Compound  Symmetry  System  Theory  Remark  Result  experimental value
BeAg2GeSe4  I-4  As substituting for Se, 1 in 16  DFT (PBEsol)  -  total spin magnetic moment of the cell 0.924 Bohr magnetons; largest single-site spin moment (m_max) 0.166 Bohr magnetons  -
trigonal YSb₄Te₇  P-3m1, No. 164  -  MS1  -  DOS near E_F (about ±0.4 eV) 0.379 states/eV per atom  -
hexagonal CoAl₆Si₂  P-62m, No. 189  Ge dopant on a Si site (Ge_{Si}), 25% Ge doping  HSE06 hybrid DFT  -  DOS near E_F (about ±0.4 eV) 0.192 states/eV per atom  -
gamma-TeO₂  -  -  HSE06 hybrid DFT  -  theoretical widest gap in the density of states around E_F 4.247 eV; theoretical energy gap between occupied and unoccupied states 4.247 eV  TeO2 (amorphous): optical gap = 3.37 eV
CdI2-type NiO₂  -  Ta dopant on a Ni site (Ta_{Ni}), sublattice concentration 1/9  r2SCAN+rVV10  -  theoretical widest gap in the density of states around E_F 1.036 eV  -
wurtzite-stannite MgCu₂SiS₄  -  Ca dopant on a Mg site (Ca_{Mg}), sublattice concentration 1/4  HSE06 hybrid DFT  -  theoretical widest gap in the density of states around E_F 3.085 eV; theoretical energy gap between occupied and unoccupied states 3.085 eV  undoped MgCu2SiS4 (Pmn21): band gap = 3.2 eV (powder, UV/Vis/NIR diffuse reflectance)
Pd2AgSn  Fm-3m  -  HSE06 hybrid DFT  -  heat of formation -0.53 eV/atom  -
cubic CuZnAs(110) surface  F-43m, No. 216  8.1 Å thin film  r2SCAN+rVV10  doubtful  vacuum work function 4.58 eV  -
BaPdAs  P-6m2  -  HISS  -  DOS near E_F (about ±0.2 eV) 0.315 states/eV per atom; ⟨v_F⟩ 7.866 10⁵ m/s  -
rhombohedral Lu₂Te₃  R-3, No. 148  -  DD-r2SCANH  -  theoretical widest gap in the density of states around E_F 1.860 eV; theoretical energy gap between occupied and unoccupied states 1.860 eV  -
monoclinic Ag₂Ga₂SeTe₃  C2, No. 5  P dopant on a Te site (P_{Te}) (site 2 of 2), sublattice concentration 1/12  optB86b-vdW  doubtful: it includes the strain energy of another functional's geometry  substitution energy 0.74 eV  -
monoclinic TaW₂S₄Se₂  Cm, No. 8  neutral S-site vacancy (V_{S}) (site 2 of 4), relative to the pure elements, supercell of 27 atoms  BEEF-vdW  doubtful: it includes the strain energy of another functional's geometry  ΔE_f 2.95 eV  -